Simulation summary

## ordered Ge₀.₅Si₀.₅ [P3₁12, no. 151]
r2SCAN+rVV10 results
average volume per atom: 22.9 Å3/atom

## CaHfN₃Zr [P3̄m1, no. 164]
r2SCAN results
average volume per atom: 12.6 Å3/atom

## Ba₃Bi₂O₆ [I4/mmm, no. 139]
r2SCAN results
average volume per atom: 19.3 Å3/atom

## Al₉Co₂Sr [P6/mmm, no. 191]
r2SCAN results
average volume per atom: 17.3 Å3/atom

## BaCs₄KNi₆O₁₂ [P1̄, no. 2]
r2SCANh results
average volume per atom: 17.1 Å3/atom

## AgBaMg₄ [Pmma, no. 51]
r2SCAN results
average volume per atom: 27.8 Å3/atom

## LaGaGeO5 [Pbam]
r2SCAN results
average volume per atom: 11.9 Å3/atom

## La2Be2GeO7 [P-421m]
HSE06 results
average volume per atom: 12.1 Å3/atom
measured: volume = 12.26 Å³/atom (diffraction)